Computed values

1. thallium hexafluorophosphate (R-3m), +1.6% isotropic strain within the (0001) plane: DFT (LDA) V/N 13.6 Å³/atom; vs experiment: unstrained TlPF6 (Pa-3): volume = 15.64 Å³/atom (diffraction)
2. MgCu2HfTe4 (magnesium copper hafnium telluride) (I-42m): r2SCAN+D3(BJ) V/N 29.3 Å³/atom
3. LaY2InN (lanthanum yttrium indium nitride) (P4/mmm): DFT-r2SCAN V/N 24.0 Å³/atom
4. intermetallic MgScCo4 (F-43m): DFT-r2SCAN V/N 13.5 Å³/atom
5. intermetallic BaPt5 (P6/mmm): DFT-PBEsol V/N 18.9 Å³/atom
6. LuHAt2 (P63/mmc), at 4 GPa: rVV10 V/N 25.1 Å³/atom
7. YAlF6 (yttrium aluminum fluoride) (Fm-3m): BLYP V/N 16.4 Å³/atom
8. silver antimony telluride (Pnma): DFT-r2SCAN V/N 33.0 Å³/atom; vs experiment: AgSbTe2 (P4/mmm): volume = 27.91 Å³/atom (293 K, diffraction)
9. InBiSnS (indium bismuth tin sulfide) (R3m): PET-OMat-S (machine-learned potential) V/N 33.6 Å³/atom
10. SnMoTe4 (tin molybdenum telluride) (Pmmn): r2SCAN+rVV10 V/N 29.0 Å³/atom
11. CsCl-type cesium iodide (Pm-3m): DFT-PBEsol V/N 45.7 Å³/atom; vs experiment: volume = 47.62 Å³/atom (diffraction)
12. intermetallic Sr8RuPt3 (Pm-3m): DFT-PBEsol V/N 31.7 Å³/atom